Calculated properties

vdW-DF-cx gives InAlP$_2$ [I$\bar{4}$2d, tetragonal] a volume of 23 A^3/atom. When FeBO3 (R-3c) is measured, the volume is 8.95 Å³/atom (diffraction). revTPSS gives calcite-type iron(III) borate a volume of 9 A^3/atom.